With r2SCAN+D3(BJ), we obtain for Bi4Se4I3Br (Cm, no. 8) a cell volume per atom of 35 Å³/atom.
Calculations on Ir4GeSi (P4/mmm, no. 123) with HSE06 yield a softest optical mode frequency at q = 0 (negative if unstable) of 92.03 cm-1.
Calculations on delta-AuSn (P63/mmc) (+2.4% biaxial strain in the (0001) plane) with r²SCAN yield a computed bandgap energy of 0.0 eV. Experiment gives unstrained AuSn (B8_1, P63/mmc) a band gap of 0 eV (a metal, no gap).
Calculations on Ca3PCl3 (Pm-3m) with PET-OMAD-S (machine-learned potential) (remark: without LO-TO splitting) yield a highest phonon wavenumber at q = 0 (without LO–TO splitting) of 274 cm-1.
With PET-OMAD-S (machine-learned potential), we obtain for the Sc-Ni compound ScNi5 (F-43m, no. 216) (biaxial ε∥ = +0.8%, (111) plane) a cell volume per atom of 12 Å³/atom. Measurements on unstrained ScNi5 (P6/mmm) find a volume of 12.34 Å³/atom (diffraction).
Calculations on PbMgSSe (P4/mmm, no. 123) with HSE06 yield an E_form of -0.9 eV/atom.
Calculations on Zr4CO (P2/m, no. 10) with HSE06 yield a computed bandgap energy of 0.0 eV.
With PET-MAD-S 1.6 (machine-learned potential), we obtain for MgCN2 (R-3m) (+1% uniaxial strain along [0001]) a cell volume per atom of 11 Å³/atom.
With r2SCAN-L, we obtain for BeZn3S4 (Amm2) a hole eff. mass (directional harmonic avg.) of 0.500 m_0.
Calculations on the lanthanum aluminum indium oxide LaAlIn2O6 (R-3, no. 148) with HSE06 yield a computed direct gap Eg,dir of 4.270 eV.
Calculations on the tin germanide SnGe5 (Imm2, no. 44) with r²SCAN yield an E_form of 0.0 eV/atom.
With HSE06, we obtain for Ba2Y2O5 (Ima2) a ρ_calc of 5.324 g/cm^3, a mean distance to the closest neighbouring atom of 2.275 angstrom, a unit-cell edge length a of 16.69 angstrom, a cell length b of 6.403 angstrom, a lattice constant c of 6.216 angstrom and an average distance between Y and its 4 nearest neighbours of 2.191 angstrom.
With PET-OMAD-S (machine-learned potential), we obtain for Y6P3TeS2 (C2/m) (+3.38% shear strain between [100] and [010]) (remark: without LO-TO splitting) a highest phonon wavenumber at q = 0 (without LO–TO splitting) of 356 cm-1.
With PBEsol, we obtain for AgAlO2 (P63/mmc) a softest optical mode frequency at q = 0 (negative if unstable) of 51.69 cm-1, a mean high-frequency relative permittivity of 6.022, an orientationally averaged refractive index in the long-wavelength limit of 2.454 and a double refraction (ne − no) of -0.171.
With PBEsol, we obtain for the Sr-Ca-Pt-Ga compound SrCaPt2Ga (Imm2, no. 44) a cell volume per atom of 22 Å³/atom.
With PBEsol, we obtain for the zirconium platinum antimonide Zr6PtSb2 (P-62m, no. 189) (biaxial ε∥ = +1.2%, (11-20) plane) a softest optical mode frequency at q = 0 (negative if unstable) of 94.06 cm-1.